Calculated properties

As measured, BiTaO4 (Pnna) has a volume of 13.72 Å³/atom (diffraction). r2SCAN+D4 gives bismuth orthotantalate (Pnna, No. 52) a cell volume per atom of 13.8 Å^3/atom. PBE+D3 predicts that hexagonal rhenium diboride (P63/mmc, No. 194) has an E_form of -0.46 eV atom⁻¹.